{"formula": "CdPd₂Y", "sg": "Fm-3m", "xc": "r²SCAN", "cell volume per atom [Å3/atom]": 19.1}
{"formula": "Ba₂P", "sg": "P-3m1", "xc": "r2SCAN+rVV10", "calculated bandgap [eV]": 0.00}
{"formula": "KU2O6", "sg": "P212121", "xc": "r2SCAN+U", "net spin moment [μB/atom]": 0.00}
{"formula": "AlNiO₂", "sg": "P6₃/mmc", "case": "non-spin-polarized", "xc": "r²SCAN", "calculated bandgap [eV]": 0.00}
{"formula": "CdF2", "sg": "I41/amd", "xc": "r2SCAN+D4", "E_f [eV per atom]": -2.42, "lab value": "CdF2 (Fm-3m): formation enthalpy = -700 kJ/mol (298 K, thermochemical tables)"}
{"formula": "CaNa₂Sb₂", "sg": "P4₂/mnm", "xc": "r2SCAN+rVV10", "E_f [eV per atom]": -0.68}
{"formula": "CaSc3SbTe4", "sg": "P21/m", "xc": "r²SCAN", "cell volume per atom [Å3/atom]": 30.5}
{"formula": "AgAl₂LiS₄", "sg": "I-4", "xc": "r2SCAN+rVV10", "net spin moment [μB/atom]": 0.00}
{"formula": "BGaHgS₄", "sg": "I-4", "xc": "r2SCAN+rVV10", "cell volume per atom [Å3/atom]": 19.2}
{"formula": "CrO₄Sb", "sg": "I4₁md", "xc": "PBE+U", "E_f [eV per atom]": -2.00}
{"formula": "HfNbO₄", "sg": "P-1", "xc": "r2SCAN+D4", "theoretical density [g/cm^3]": 7.74}
{"formula": "La₂MnO₆V", "sg": "R-3", "xc": "r2SCAN+U", "E_f [eV per atom]": -3.13}
{"formula": "As₃F₂Li₃Sr₄", "sg": "R3m", "xc": "r²SCAN", "theoretical density [g/cm^3]": 4.00, "formation energy with respect to competing phases [meV per atom]": 46, "cohesive energy Ec [eV per atom]": 3.78}
{"formula": "O₉Sm₄Sr₃", "sg": "C2/m", "xc": "r²SCAN", "theoretical density [g/cm^3]": 6.06}
{"formula": "Ba₄CuO₅", "sg": "Cmcm", "xc": "r²SCAN", "net spin moment [μB/atom]": 0.00}
{"formula": "AsCdK", "sg": "P6₃/mmc", "xc": "r2SCAN+rVV10", "E_f [eV per atom]": -0.52}
{"formula": "AsCl₉", "sg": "C2/c", "xc": "r2SCAN+D3", "net spin moment [μB/atom]": 0.00}
{"formula": "CoMgNi", "sg": "Imma", "xc": "r²SCAN", "cell volume per atom [Å3/atom]": 13.2}
{"formula": "Fe7O9", "sg": "C2/m", "xc": "r2SCAN+U", "theoretical density [g/cm^3]": 5.57, "formation energy with respect to competing phases [meV per atom]": 75}
{"formula": "Ac₂CuRbSe₄", "sg": "Cmcm", "xc": "r2SCAN+rVV10", "net spin moment [μB/atom]": 0.00}
{"formula": "NaO₈Rb₃W₂", "sg": "P-3m1", "xc": "r²SCAN", "net spin moment [μB/atom]": 0.00}
{"formula": "C₄K₉N₁₁", "sg": "P1", "xc": "r²SCAN", "E_f [eV per atom]": -0.50}
{"formula": "Sr3GaN3", "sg": "P63/m", "xc": "r2SCAN+rVV10", "E_f [eV per atom]": -0.86}
{"formula": "Ni₂SZr", "sg": "P6₃/mmc", "xc": "PBE", "net spin moment [μB/atom]": 0.00}
{"formula": "AuBr₃K", "sg": "I4/mmm", "xc": "r2SCAN+rVV10", "E_f [eV per atom]": -0.90}
{"formula": "LaZn₈Zr₄", "sg": "P6/mmm", "xc": "r²SCAN", "E_f [eV per atom]": -0.31}
{"formula": "Cl₇Mo₂", "sg": "Cmm2", "xc": "r2SCAN+U+rVV10", "theoretical density [g/cm^3]": 2.97, "formation energy with respect to competing phases [meV per atom]": 83, "total density of states (TDOS) at EF [per eV per atom]": 0.23}
{"formula": "NaCl-type CdS", "xc": "PBE", "theoretical density [g/cm^3]": 5.78, "formation energy with respect to competing phases [meV per atom]": 136, "cohesive energy Ec [eV per atom]": 2.43, "lab value": "CdS (P63mc): cohesive energy = 128 kcal/mol; CdS (phase not stated): density = 4.82 g/cm³ (single crystal, hexagonal, class 6mm)"}
{"formula": "FeIrNaO₆Sr", "sg": "R3", "xc": "r2SCAN+U", "maximum local moment m_max [μ_B]": 3.92, "μ_0M_s [T]": 0.00, "E(lowest non-FM order) − E(FM) [meV per magnetic atom]": -103}
{"formula": "VOs3", "sg": "P63/mmc", "xc": "PBE", "shear modulus of elasticity [GPa]": 164.4, "modulus of elasticity [GPa]": 425}
{"formula": "SiTi₂V", "sg": "Fm-3m", "xc": "PBE", "E_f [eV per atom]": -0.36}
{"formula": "spinel In₂MnO₄", "xc": "r2SCAN+U", "E_f [eV per atom]": -1.95}